Simulation summary

Crystal; Space group; Case; Functional; Remark; Result; expt.
FeGa2Si; P6_3/mmc; (0001)-plane biaxial strain: -3.6%, cell clamped out of plane; r²SCAN; -; lowest zone-centre optic mode frequency (negative when imaginary) 118.0 cm^-1; -
As2CdK4; R-3m; -; PET-OMAD-S (machine-learned potential); -; cell volume per atom 37.4 A^3/atom; volume 38.42 Å³/atom (diffraction)
cubic boron arsenide; -; +3% axial strain in the [001] direction; PBEsol+D3; without LO-TO splitting; ω_max(Γ) 686 cm^-1; unstrained BAs (zinc blende, F-43m): highest zone-centre phonon 698 cm⁻¹ (single crystal, 294 K, Raman spectroscopy)
Cs3F2I; P-3m1; -; HSE06; -; calculated direct gap Eg,dir 4.284 eV; -
Pb2STe4Zn3; R3m; -; r²SCAN; without LO-TO splitting; ω_max(Γ) 245 cm^-1; -
H6KRhSr; F-43m; (110)-plane biaxial strain: +3%, cell clamped out of plane; RS-DDH; -; calculated direct gap Eg,dir 5.603 eV; -
Al2SiS; I-42d; +2% uniaxial strain along [100]; PET-MAD-S 1.6 (machine-learned potential); -; cell volume per atom 21.7 A^3/atom; -
Cd4Mg2S3Se3; P3m1; -; r²SCAN0; -; calculated energy band gap 2.98 eV; -
pyrite-type GeN2; Pa-3; -; DD-r²SCANH; -; calculated energy band gap 3.99 eV; -
Hf3Si; Pm-3m; with the lattice vectors of Ti3Si; HSEsol; -; "DOS within ~0.2 eV of EF 0.677 states/eV per atom; Fermi velocity averaged over the Fermi surface 4.537 10⁵ m/s"; -
As3Ni4Zn; P-6m2; -; r²SCAN; -; "ρ 7.828 g/cm3; average nearest-neighbor distance ⟨dNN⟩ 2.381 Å; cell length a 3.607 Å; c lattice constant 9.882 Å; average Zn-site bond length (6 nearest neighbors) 2.449 Å"; -
L21 AlCo2Fe; -; -; SevenNet-0 (machine-learned potential); -; cell volume per atom 11.6 A^3/atom; -